Simulation summary

With MACE-MPA-0 (machine-learned potential), we obtain for GaAlSb2 [R3m] (at 0.5 GPa) a volume of 29.6 Å³/atom.

With r2SCAN, we obtain for TiSi5C6 [P3m1] a volume of 10.8 Å³/atom.

Calculations on strontium calcium silicide (SrCa3Si8) [C222] (-1.2% uniaxial strain along [010]) with PET-OMat-S (machine-learned potential) yield a volume of 21.4 Å³/atom.

Calculations on ScCrO3 [R3c] with PBE yield a volume of 10.8 Å³/atom.

With MEAM (force field), we obtain for L12 PtNi3 (at 4 GPa) a volume of 11.7 Å³/atom.

With PBE, we obtain for barium titanium oxide (BaTiO3) [Amm2] a volume of 13.5 Å³/atom. As measured, it has a volume of 12.87 Å³/atom (diffraction).

With PBEsol, we obtain for sphalerite ZnSe (-3% biaxial strain in the (001) plane) a volume of 21.7 Å³/atom. Measurements on unstrained ZnSe (F-43m) find a volume of 22.55 Å³/atom (diffraction).

Calculations on CoPdNi2Ge4 [Pm] with PBE yield a volume of 14.4 Å³/atom.

Calculations on niobium phosphide (NbP) [I4_1md] with PBE yield a volume of 16.1 Å³/atom.

With PBE+U, we obtain for strontium cobalt molybdenum oxide (Sr5Co2MoO10) [I4/mmm] a volume of 14.3 Å³/atom.

With GFN1-xTB (tight binding), we obtain for 21R-SiC (+2% biaxial strain in the (0001) plane) a volume of 11.7 Å³/atom. Experimentally, unstrained SiC (P3m1) has a volume of 10.34 Å³/atom (diffraction).

With PBEsol, we obtain for PtAgCuAl [Pmmm] (+2% biaxial strain in the (001) plane) a volume of 14.4 Å³/atom.